Computed values

r2SCAN gives Cu2Mn2AsSb in P4mm a net magnetic moment of 0.02 μB/atom.

PBE+D2 gives the Fe-Co-Ni compound FeCoNi2 in R-3m a net magnetic moment of 1.38 μB/atom.

r2SCAN+rVV10 gives ThFe2 in Fd-3m (at 3 GPa) a net magnetic moment of 1.21 μB/atom.

optB88-vdW predicts that MoVSe4 (molybdenum vanadium selenide) in P-6m2 has a net magnetic moment of 0.15 μB/atom.

PBE predicts that the Be-Ti-Co compound Be15Ti6Co8 in Fm-3m has a net magnetic moment of 0.00 μB/atom.

LDA gives VCl2 in C2/m (-1% biaxial strain in the (001) plane) a net magnetic moment of 0.00 μB/atom.

r2SCAN predicts that AgMnO7P2 in P21 has a net magnetic moment of 0.36 μB/atom.

LDA predicts that the Fe-Co-Ni compound Fe6CoNi in P4/mmm (lattice fixed to that of Fe6PtNi) has a net magnetic moment of 2.23 μB/atom.

HSEsol gives VPtSi (vanadium platinum silicide) in F-43m a net magnetic moment of 0.33 μB/atom.

PBE+D3(BJ) gives TiVI6 (titanium vanadium iodide) in P-31m (+1% uniaxial deformation along [0001]) a net magnetic moment of 0.33 μB/atom.

AM05 predicts that B2Fe5Si in I4/mcm (+0.75% uniaxial deformation along [001]) has a net magnetic moment of 1.10 μB/atom. Experiment gives B2Fe5Si (I4/mcm) a net moment of 1.13 μB/atom (at 5 K, from the magnetisation in 5 T, on a polycrystal).

PBE+U gives Y2Ag2V3O10 (yttrium silver vanadium oxide) in I4/mmm a net magnetic moment of 0.15 μB/atom.

rev-vdW-DF2 predicts that B6Ba2CuO12 in R-3 has a net magnetic moment of 0.05 μB/atom.

r2SCAN predicts that MoVS4 (molybdenum vanadium sulfide) in P-6m2 (ε_biax = +1% in the (0001) plane, all other strains zero) has a net magnetic moment of 0.16 μB/atom.

rev-vdW-DF2 gives manganese(II) chloride in P-3m1 (lattice fixed to that of NiCl2) a net magnetic moment of 1.67 μB/atom.

PW91 gives TiVO4 (titanium vanadium oxide) in Pc (+3% isotropic strain within the (010) plane) a net magnetic moment of 0.17 μB/atom.

RPBE predicts that VTa2NbS8 (vanadium tantalum niobium sulfide) in Pmmm (-2% isotropic strain within the (001) plane) has a net magnetic moment of 0.10 μB/atom.

PBE predicts that Mg2LaNiCu8 in P63/mmc has a net magnetic moment of 0.00 μB/atom.

LDA gives Mn4GaAlB4 (manganese gallium aluminum boride) in C2/m (+0.5% isotropic strain within the (010) plane) a net magnetic moment of 0.12 μB/atom.

PBE predicts that Fe9Co7 in Pm-3m (-2.4% uniaxial strain along [110], other dimensions held) has a net magnetic moment of 2.28 μB/atom.

r2SCAN+rVV10 gives Sr2MnO4 in I4/mmm (+1.6% biaxial strain in the (001) plane) a net magnetic moment of 0.00 μB/atom.

r2SCAN gives monoclinic MnS4Sb2 in C2/m (ε_biax = +1.5% in the (001) plane, all other strains zero) a net magnetic moment of 0.71 μB/atom.

PBE gives La2CdMoO6 in R-3 (-3% biaxial strain in the (0001) plane) a net magnetic moment of 0.20 μB/atom.

PBE predicts that triiron tetraselenide in C2/m has a net magnetic moment of 0.48 μB/atom. In experiments on it, the saturation moment per atom is 0.09857 μB (experimental value quoted from Adachi 1961).

PBE+U gives NaSrV2F11 (sodium strontium vanadium fluoride) in I4/m a net magnetic moment of 0.13 μB/atom.

PBE gives NiO6Sr2Te in I4/m (-0.5% uniaxial deformation along [001]) (remark: not the ground state) a net magnetic moment of 0.20 μB/atom.

PBEsol gives BaSrRu2O6 (barium strontium ruthenium oxide) in Imm2 (under 5 GPa) a net magnetic moment of 0.33 μB/atom.

r2SCAN gives B2 MnNi a net magnetic moment of 2.38 μB/atom.

optB88-vdW gives MnNiSe2 (manganese nickel selenide) in R-3m (remark: doubtful) a net magnetic moment of 0.76 μB/atom.

rev-vdW-DF2 predicts that FeNbS4 (iron niobium sulfide) in P-6m2 (+4.5% isotropic strain within the (0001) plane) has a net magnetic moment of 0.27 μB/atom.

BLYP predicts that Fe3NiN (iron nickel nitride) in Pm-3m has a net magnetic moment of 1.56 μB/atom. When Fe3NiN (Pm-3m) is measured, the saturation moment per atom is 1.44 μB.

PBE predicts that Mn2NiGaN (manganese nickel gallium nitride) in P4/mmm has a net magnetic moment of 0.65 μB/atom.